## NbMoS4, sheet, +1.5% uniaxial strain in its plane, at right angles to a shortest lattice vector, other dimensions held
r2SCAN results
E$_{vac}$ − E$_{F}$: 6.18 eV

## TaMoS$_{4}$, freestanding sheet, -0.5% uniaxial strain in its plane, at right angles to a shortest lattice vector
PBE+SOC results
E$_{vac}$ − E$_{F}$: 5.94 eV

## ScGaAlN$_{3}$ in Imm2, -1% biaxial strain in the (001) plane
PET-MAD-S 1.6+D3(BJ) (machine-learned potential) results
energy relative to the unstrained structure: 3.354 meV atom⁻¹
mean in-plane stress (negative in compression): -5.744 GPa

## Y$_{2}$SeTe$_{2}$ in P-6m2
r2SCAN results
E$_{form}$: -1.64 eV atom⁻¹

## perovskite-type GdRh$_{3}$B
PBEsol results
E$_{form}$: -0.75 eV atom⁻¹

## SbNbO$_{4}$ in P2$_{1}$/c, started as P21/c
HSE06@PBE results
calculated E$_{gap}$: 3.71 eV
measured: SbNbO4 (Pna21): band gap = 3.1 eV (powder, diffuse reflectance)

## nickel monoselenide in Fm-3m, +0.5% biaxial strain in the (001) plane
PBE results
electronic DOS in a window of about ±0.2 eV centered on the Fermi energy: 0.788 states/eV per atom
average Fermi velocity: 6.641 10⁵ m/s
energy relative to the unstrained structure: 0.676 meV atom⁻¹
mean in-plane stress (negative in compression): 1.181 GPa

## ordered Sc$_{0.875}$Ga$_{0.125}$N in C2/m
PET-OMat-S (machine-learned potential) results
volume: 11.3 Å³ per atom

## RbMoRuAs$_{2}$ in I-4m2
AM05 results
electronic DOS in a window of about ±0.2 eV centered on the Fermi energy: 0.609 states/eV per atom

## TaNbN2 in Pmm2, +4.5% shear strain between [100] and [001]
WC results
calculated E$_{gap}$: 0.00 eV

## TiSnS$_{4}$ in I-4m2
HSE06 results
calculated min. direct gap: 1.329 eV

## Cu$_{3}$Al in P4/mmm, -4.5% uniaxial strain along [001]
PBE results
unit-cell parameter a: 3.756 Å
cell parameter along the c axis: 3.577 Å
volumetric mass density: 7.161 g/cm³
average nearest-neighbor distance ⟨d$_{NN}$⟩: 2.593 Å
distance from aluminum to the closest atom in its first coordination shell: 2.593 Å
longest Al–X distance (X = first-shell neighbor): 2.656 Å

## post-perovskite calcium ruthenium trioxide
SevenNet-0 (machine-learned potential) results
minimum optical phonon frequency ω$_{min}$ at the Γ point (imaginary modes negative): 93.90 cm^-1

## Ag$_{2}$InScO$_{4}$ in P-3m1
PBEsol results
E$_{form}$: -1.72 eV atom⁻¹

## KSrLaWO$_{6}$ in F-43m
revPBE results
remark: doubtful
directional harmonic mean hole mass ⟨1/m$_{h}$*⟩⁻¹: 2.165 mₑ

## CaV$_{2}$P$_{2}$O$_{10}$ in Fdd2
PBE+U results
maximum local spin moment: 1.090 Bohr magnetons
measured: ordered moment = 0.9 μB (powder, for V, 1.8 K, saturation magnetization per V)

## Fe$_{6}$Co$_{5}$Ni in Cmmm
PBE results
magnetic moment: 2.17 μB/atom

## Cu$_{2}$TaCo$_{3}$ in Cm
PET-OMat-S (machine-learned potential) results
K$_{0}$: 170 GPa

## AlGa3O6 in Cm
HSE06@PBE results
calculated min. direct gap: 4.646 eV
measured: Al0.5Ga1.5O3 (alloy, monoclinic beta, C2/m): band gap = 5.15 eV (film, XPS energy loss onset)

## ordered Cd$_{0.2}$Zn$_{0.8}$S in R3m, +2% uniaxial strain along [0001]
PBEsol results
m$_{e}$*: 0.16 mₑ

## Fe$_{8}$Co$_{7}$Ni in P4/mmm, +1% biaxial strain in the (001) plane
PBE results
unit-cell parameter a: 2.875 Å
cell parameter along the c axis: 22.37 Å
volumetric mass density: 8.243 g/cm³
average nearest-neighbor distance ⟨d$_{NN}$⟩: 2.465 Å
distance from cobalt to the closest atom in its first coordination shell: 2.451 Å
longest Co–X distance (X = first-shell neighbor): 2.474 Å

## ordered In$_{0.2}$Ga$_{0.2}$Al$_{0.6}$P in Imm2, +2.4% biaxial strain in the (010) plane
GFN1-xTB (tight binding) results
volume: 23.3 Å³ per atom

## elemental iron in Fm-3m
LDA results
elastic stiffness constant C$_{44}$: 276.2 GPa
Poisson's ratio (Voigt–Reuss–Hill average): 0.258
longitudinal sound velocity v$_{l}$ (polycrystalline): 7.944 km/s
transverse elastic wave velocity in the polycrystal: 4.537 km/s
Debye temperature from elastic constants: 705.5 K
measured: Fe (Im-3m): transverse speed of sound = 3.23 km/s (polycrystal, 293 K); Fe (cubic): Poisson's ratio = 0.2945 (298 K); Fe (phase not stated): longitudinal speed of sound = 5950 m/s (polycrystal, 293 K, isotropic, unbounded solid); Fe (α, Im-3m): Debye temperature = 467 K (bulk)

## CrFeBr4 in Cm
vdW-DF2 results
E$_{form}$: -0.98 eV atom⁻¹